L12 MnNi3 (space group Pm-3m)
functional: TPSS
net magnetic moment: 1.27 μB per atom
observed: saturation moment per atom = 1.1 μB (Cu3Au type, 0 K, ordered)

double perovskite Ba2HoSbO6
functional: HSE06
remark: not the ground state
net magnetic moment: 0.40 μB per atom

CuAu-type NiPt
functional: r²SCAN+SOC
net magnetic moment: 0.60 μB per atom
observed: Ni0.5Pt0.5 (alloy, Fm-3m): saturation moment per atom = 0.22 μB (average moment per atom)

trigonal NaRuF6 (space group P312, No. 149)
functional: SCAN
net magnetic moment: 0.38 μB per atom

K2BiRuO6 (space group Fm-3m)
functional: PBEsol
net magnetic moment: 0.10 μB per atom

tetragonal FeNi3 (space group I4/mmm, No. 139), in the FePd3 lattice
functional: LDA
net magnetic moment: 1.21 μB per atom
observed: unstrained FeNi3 (Pm-3m): saturation moment per atom = 1.183 μB (magnetic induction)

orthorhombic Ni5In (space group Cmmm, No. 65)
functional: PBEsol+SOC
net magnetic moment: 0.21 μB per atom

orthorhombic Gd2CoIr5Pt4 (space group Immm, No. 71)
functional: PBEsol
net magnetic moment: 1.26 μB per atom

KBaAgVSe4 (space group I-4)
functional: MGGAC
net magnetic moment: 0.12 μB per atom

hexagonal titanium monoarsenide (space group P-6m2, No. 187), biaxial ε_∥ = -1%, (0001) plane
functional: r2SCAN
net magnetic moment: 0.45 μB per atom

tetragonal CoRh2Pt (space group I-4m2, No. 119)
functional: WC
net magnetic moment: 0.59 μB per atom

rhombohedral Ti3Cd2 (space group R-3m, No. 166), in the Ti3Al2 lattice
functional: PBEsol
net magnetic moment: 0.41 μB per atom

FeCuAl (space group P4/nmm)
functional: r2SCAN
net magnetic moment: 0.76 μB per atom

tetragonal La2Co2PbSi (space group P4mm, No. 99), in the La2Co2GeSi lattice
functional: N12
net magnetic moment: 0.09 μB per atom

O (space group P42/mnm), at 3 GPa
functional: LDA
net magnetic moment: 0.96 μB per atom

trigonal SrRuTeO6 (space group P312, No. 149), 5 GPa
functional: r2SCAN
net magnetic moment: 0.22 μB per atom